Computed values

Zn3SSe2 in Cmc21, (100) surface, 5.9 Å film
functional: LDA
electron affinity: 3.93 eV

monoclinic bismuth trioxide, (010) face, 4.0 Å thick film
functional: rSCAN
electron affinity: 2.08 eV

chalcopyrite CuAlS2 in I-42d, (110) surface, 7.5 Å film
functional: LDA
electron affinity: 3.89 eV

ZnTe (zinc telluride), (10-10)-oriented film, t ≈ 7 Å, outermost Te atoms replaced with Se
functional: PBE+D3(BJ)
electron affinity: 3.77 eV

Sb2S3 in Pnma, sheet, 2 layers
functional: HSE06@PBE
remark: doubtful: the step to a band edge, which was taken from another method's bands, may not hold here
electron affinity: 3.93 eV

hexagonal cadmium telluride in P63mc, No. 186, (10-10) face, 7.9 Å thick film
functional: LDA
electron affinity: 4.08 eV
lab value: CdTe (F-43m): electron affinity = 4.28 eV

Ga2AlP2Sb in P3m1, No. 156, (11-20) face, 8.1 Å thick film
functional: HSE06
electron affinity: 3.85 eV

GeHfO4 in Cmmm, No. 65, (100) face, 13.1 Å thick film
functional: PBE
electron affinity: 6.66 eV

GaVC2 in P63mc, No. 186, (10-10) face, 11.4 Å thick film
functional: PBE
electron affinity: 3.64 eV

Ge2TeSe, 2D form
functional: PBE
electron affinity: 3.38 eV

MoSeTe in P63mc, No. 186, 2D form, 3L
functional: vdW-DF-C09
remark: doubtful
electron affinity: 3.48 eV

MgLiBi in F-43m, No. 216, (110) face, 9.3 Å thick film
functional: PBE
remark: doubtful: the cells may differ in a second way, such as a distortion that only some of them made, so their differences needn't come from the stated change
electron affinity: 3.31 eV

GeO2, (101) film, about 7 Å thick, with S for the outermost O
functional: LAK
electron affinity: 4.99 eV

chalcopyrite AGS in I-42d, No. 122, (110) face, 6.1 Å thick film
functional: PBE
electron affinity: 4.12 eV

ZnSiN2 (zinc silicon nitride) in P3m1, No. 156, (11-20) face, 4.6 Å thick film
functional: HSE06@PBE
electron affinity: 4.12 eV

YSc2In2N5 in Imm2, No. 44, (010) face, 9.2 Å thick film
functional: PBE
electron affinity: 2.69 eV

BN in P-6m2, sheet, 4 layers
functional: rev-vdW-DF2
remark: doubtful
electron affinity: 1.75 eV
lab value: BN (cubic, F-43m): electron affinity = -0.3 eV

wurtzite GaP in P63mc, (11-20) surface, 9.7 Å film
functional: PBE
electron affinity: 3.88 eV
lab value: GaP (F-43m): electron affinity = 4 eV (300 K)

InAlPSb in R3m, No. 160, (11-20) face, 6.3 Å thick film
functional: RPBE
electron affinity: 4.58 eV

GaAlBAs3 in P3m1, (11-20) surface, 5.8 Å film
functional: revPBE
electron affinity: 4.10 eV

AlN (aluminum nitride), (10-10)-oriented film, with a thickness of about 14 Å
functional: PBE0@PBE
electron affinity: 2.29 eV

WMo2S6 in Cm, No. 8, 2D form, 1 monolayer
functional: LDA
electron affinity: 4.37 eV

InGaSeTe, 2D form
functional: PBE
remark: doubtful
electron affinity: 4.53 eV

SrCaO2 in P-6m2, No. 187, (11-20) face, 8.5 Å thick film
functional: PBE+D3(BJ)
electron affinity: 1.39 eV

HfZrO4 in P21, (100) surface, 15.3 Å film
functional: PBE
electron affinity: 3.72 eV

TiSnF8 in Cmmm, sheet, 1 layer
functional: PBE+D3(BJ)
electron affinity: 6.81 eV

vacancy-ordered double perovskite cesium hexachloroplumbate(IV), (110) face, 3.8 Å thick film
functional: PBE
electron affinity: 5.41 eV

LaYO3 in P21/m, (010) surface, 3.8 Å film
functional: r2SCAN
electron affinity: 1.12 eV

Na4MgTe2Cl2 in I4/mmm, No. 139, (100) face, 11.8 Å thick film
functional: PBE
electron affinity: 2.88 eV

WMoS4 in Pmmn, No. 59, 2D form, 2L
functional: PBE+D3(BJ)
electron affinity: 4.09 eV

Rb2PdC2 in P-3m1, No. 164, (11-20) face, 8.0 Å thick film
functional: HSE06@PBE
electron affinity: 1.76 eV

Sb2Se2Te in R3m, No. 160, 2D form, 1 monolayer
functional: LDA
remark: doubtful
electron affinity: 4.25 eV